According to DFT-PBEsol, AgIrSc2 [Immm] has an average volume per atom of 17.5 Å3/atom.
At the DFT-r2SCAN level, NiTa [P4/nmm] shows an average volume per atom of 14.3 Å3/atom.
At the SCAN level, AlBN2 [P-4m2] (at 2 GPa) shows an average volume per atom of 7.9 Å3/atom.
According to DFT-r2SCAN, vacancy-ordered double perovskite Br6Cs2Te has an average volume per atom of 37.6 Å3/atom. Experimentally, Br6Cs2Te (Fm-3m) has a volume of 35.71 Å³/atom (diffraction).
According to DFT-r2SCAN, IrRhY2 [Fm-3m] has an average volume per atom of 19.9 Å3/atom.
At the PBEsol+SOC level, Mo3V [Fm-3m] shows an average volume per atom of 14.7 Å3/atom.
At the DFT-PBEsol level, NiAs-type BaO shows an average volume per atom of 19.9 Å3/atom.
At the DFT-r2SCAN level, AlBaFGe [P4/nmm] shows an average volume per atom of 22.1 Å3/atom.
According to DFT-PBEsol, Cd3HgO4 [Pm-3m] has an average volume per atom of 13.2 Å3/atom.
According to r²SCAN-L, HfNiP [P-6m2] (-2.4% equibiaxial strain in (0001)) has an average volume per atom of 14.0 Å3/atom.
According to DFT-HSE06, WC-type TeZr (+0.8% equibiaxial strain in (10-10)) has an average volume per atom of 23.9 Å3/atom. Experimentally, unstrained TeZr (P-6m2) has a volume of 23.68 Å³/atom (diffraction).
According to N12, BaF6Si [Fm-3m] has an average volume per atom of 19.2 Å3/atom. Experimentally, BaF6Si (R-3m) has a volume of 13.08 Å³/atom (diffraction).
At the DFT-HSE06 level, Cu4PSi [R-3m] shows an average volume per atom of 14.0 Å3/atom.
According to DFT-PBEsol, As2GaIn5P4 [P3m1] has an average volume per atom of 25.4 Å3/atom.
According to BEEF-vdW, Ta5Ni [C2/m] has an average volume per atom of 17.2 Å3/atom.
At the DFT-r2SCAN level, LiAlTe2 [P-3m1] shows an average volume per atom of 24.3 Å3/atom.